First-principles data

Ge4N4OS (Cm), -3% biaxial strain in the (001) plane, other dimensions held by LDA -> energy relative to the unstrained cell 17.18 meV/atom, mean in-plane stress, positive in tension -6.268 GPa
HfZr2S3Se3 (P3m1), -4.5% uniaxial strain along [11-20] by PET-MAD-S 1.6+D3(BJ) (machine-learned potential) -> energy relative to the unstrained cell 19.45 meV/atom, uniaxial stress, positive in tension -5.863 GPa
SiC (P6_3/mmc), +1% uniaxial strain along [11-20] by PBE -> lattice constant c 4.753 Å, density 3.891 g/cm³, mean distance to the nearest neighbour 2.036 Å, shortest distance from C to its first shell of neighbours 2.036 Å, longest distance from C to its first shell of neighbours 2.050 Å, mean transverse strain -0.116 %; vs experimental value: unstrained SiC (α (hexagonal), P63mc): density 3.21 g/cm³
LaAu (Cmcm), +6.75% shear strain between [100] and [001] by PET-OMAD-S (machine-learned potential) (remark: doubtful: it relaxed to a cell whose proportions differ from the given one's by over 8%) -> energy relative to the unstrained cell 8.820 meV/atom, shear stress 1.676 GPa
SnRh2Mn (Fm-3m), on the lattice of MnRh2Ge by PET-OMat-S (machine-learned potential) -> lowest optical phonon at the zone centre (negative if imaginary) 183.7 cm⁻¹
Ti2V2Si3Pd (Pm), -1% uniaxial strain along [001] by r2SCAN -> density of states within about 0.2 eV of the Fermi level 0.699 states/eV per atom, energy relative to the unstrained cell 0.664 meV/atom, uniaxial stress, positive in tension -1.341 GPa
α-Si3N4, -3% uniaxial strain along [1-100] by SevenNet-0 (machine-learned potential) -> energy relative to the unstrained cell 9.627 meV/atom, uniaxial stress, positive in tension -9.423 GPa
ZrVN2Cl (F222) by PBEsol -> volume 15.1 Å³/atom
ZnMgO2 (Pmmn), +2.4% uniaxial strain along [001] by r2SCAN -> hole mass (harmonic mean over directions) 1.343 m_e, energy relative to the unstrained cell 4.250 meV/atom, uniaxial stress, positive in tension 5.938 GPa
Si8C5Ge3 (Pm), at 20 GPa by r2SCAN -> volume 12.0 Å³/atom
Sb4As3I3 (C2/m), -2% biaxial strain in the (001) plane by LDA -> volume 28.9 Å³/atom
SnSi3C4 (P3m1), +2% biaxial strain in the (0001) plane by PET-OMat-S (machine-learned potential) -> energy relative to the unstrained cell 12.27 meV/atom, mean in-plane stress, positive in tension 8.011 GPa
GeSiO4 (Fmmm) by PBE -> density 2.309 g/cm³, mean distance to the nearest neighbour 1.656 Å, lattice constant a 5.430 Å, lattice constant b 12.92 Å, lattice constant c 13.50 Å, mean distance from the Ge site to its 4 nearest neighbours 1.728 Å
AlInSb2 (P-4m2), +2.4% uniaxial strain along [001] by PBE -> energy relative to the unstrained cell 2.773 meV/atom, uniaxial stress, positive in tension 1.117 GPa
Pt2LaSi (R-3m) by PET-OMat-S (machine-learned potential) -> volume 20.6 Å³/atom
cubic GaAs, +2% biaxial strain in the (110) plane by Tersoff (force field) -> lowest optical phonon at the zone centre (negative if imaginary) 334.2 cm⁻¹
ZnCd3S4 (P3m1), +2.4% biaxial strain in the (0001) plane by LDA -> lattice constant a 4.065 Å, lattice constant c 12.85 Å, density 4.793 g/cm³, mean distance to the nearest neighbour 2.432 Å, shortest distance from S to its first shell of neighbours 2.297 Å, longest distance from S to its first shell of neighbours 2.500 Å
Nb2ZrHfO8 (P2/m), +1.5% uniaxial strain along [010] by PBE -> computed band gap 0.00 eV
Al2GaN3 (P3m1), -1% biaxial strain in the (0001) plane by GLLB-SC -> computed band gap 4.48 eV; vs experimental value: Al2GaN3 (alloy, P63mc): band gap 4.87 eV (film, optical transmittance and reflectance)
Cd4P6ICl (C2) by GLLB-SC -> hole mass (harmonic mean over directions) 0.550 m_e
AlKSTe (Pmm2), at 3 GPa by PET-OMat-S (machine-learned potential) -> volume 30.2 Å³/atom
GeSiC2 (P6_3mc), on the lattice of TiSiC2 by PBE -> mean electron mass 0.34 m_e
MgZnTe2 (Cm) by MACE-MPA-0 (machine-learned potential) -> volume 32.3 Å³/atom
Ti3HfO8 (C2/m), +2.4% biaxial strain in the (001) plane by PBEsol -> volume 11.0 Å³/atom